First-principles data

DFT-r2SCAN predicts that NpSbTe (space group P4/nmm) has a net magnetization of 1.28 μB/atom.
TM predicts that inverse Heusler Mn2CoGe (space group F-43m) (+3.6% uniaxial strain along [110]) (remark: doubtful) has a net magnetization of 0.75 μB/atom. Measurements on unstrained Mn2CoGe (F-43m) find a saturation moment per atom of 0.7475 μB (polycrystal, 5 K, SQUID).
DFT (LDA) gives CrAsSiO (space group Pmmn, No. 59) (spins up-up-down-down) a net magnetization of 0.00 μB/atom.
DFT-PBEsol gives Mn$_3$IrRhSe$_8$ (space group Cm, No. 8) (remark: not the ground state) a net magnetization of 0.84 μB/atom.
r2SCAN+rVV10 predicts that VMo$_2$TaTe$_8$ (space group P3m1, No. 156) has a net magnetization of 0.14 μB/atom.
rev-vdW-DF2 predicts that AgCoCl$_3$ (space group Cmc2$_1$, No. 36) has a net magnetization of 0.60 μB/atom.
DFT (LDA) predicts that WNi$_7$ (space group Fm-3m, No. 225) (+0.8% uniaxial strain along [111]) (remark: doubtful) has a net magnetization of 0.00 μB/atom.
DFT-HSE06 predicts that BaCaMnO$_4$ (space group I4mm, No. 107) (on the lattice of BaSrMnO4) has a net magnetization of 0.00 μB/atom.
PBEsol+SOC gives VPt$_2$S$_6$ (space group R-3, No. 148) (spins alternating (10-11) planes) a net magnetization of 0.00 μB/atom.
r2SCAN+D3(BJ) gives VTiSe$_3$Te (space group Cm, No. 8) a net magnetization of 0.22 μB/atom.
DFT-r2SCAN gives Fe$_4$Pt$_4$Ni (space group I4/mmm, No. 139) a net magnetization of 1.62 μB/atom.
HSE06+D3(BJ) predicts that VMoS$_2$Se$_2$ (space group R3m, No. 160) (-0.8% biaxial strain in the (0001) plane) has a net magnetization of 0.17 μB/atom.
DFT-PBEsol predicts that SrLaVO4 (space group Fmm2) (remark: doubtful: it relaxed to a cell whose proportions differ from the given one's by over 8%) has a net magnetization of 0.26 μB/atom.
DFT-PBEsol gives BaMgMnO4 (space group I4mm) (remark: doubtful: it relaxed to a cell whose proportions differ from the given one's by over 8%) a net magnetization of 0.00 μB/atom.
DFT-HSE06 gives MnNiTe2O8 (space group P-3m1) (remark: doubtful: the run may have ended in a false, metastable or unconverged electronic or spin state) a net magnetization of 0.25 μB/atom.
optB88-vdW+SOC predicts that Ta$_3$FeCo$_7$Sn (space group R3m, No. 160) (at 12 GPa) has a net magnetization of 0.21 μB/atom.